Simulation summary

1. B2 ScPd: PBE cell volume per atom 18 Å³ per atom [measured: volume 17.69 Å³/atom (diffraction)]
2. alpha-tantalum hemicarbide in P3̄m1: LDA cell volume per atom 13 Å³ per atom [measured: volume 13.77 Å³/atom (293 K, diffraction)]
3. C15 YRh₂: PBE+D3 cell volume per atom 17 Å³ per atom [measured: volume 17.49 Å³/atom (diffraction)]
4. B2 CuZn: r2SCAN+D4 cell volume per atom 12 Å³ per atom [measured: volume 12.77 Å³/atom (diffraction)]